InPd8(110) surface in I4/mmm, No. 139
functional: r²SCAN
surface energy: 1.67 J m⁻²

Mg2O4Ru in P4_122, No. 91
functional: r²SCAN
remark: the magnetic order is undecided
net spin moment: 0.29 μ_B/atom

KN2P in I-42d, No. 122
functional: HSE
calculated band gap: 5.27 eV

Ti6O in P-31m
functional: r²SCAN
calculated band gap: 0.00 eV

C3TaV5(001) surface in C2/m, No. 12
functional: r²SCAN
surface energy: 2.82 J m⁻²

cubic barium stannate in Pm-3m, No. 221, no spin
functional: r²SCAN
atomic volume: 14.1 Å³ per atom
observed: BaSnO3 (Pm-3m): volume = 13.87 Å³/atom (diffraction)

ThCo2H6 in P6/mmm
functional: r²SCAN
calculated band gap: 0.00 eV

YNi5Ga7 in Imm2
functional: r²SCAN
net spin moment: 0.00 μ_B/atom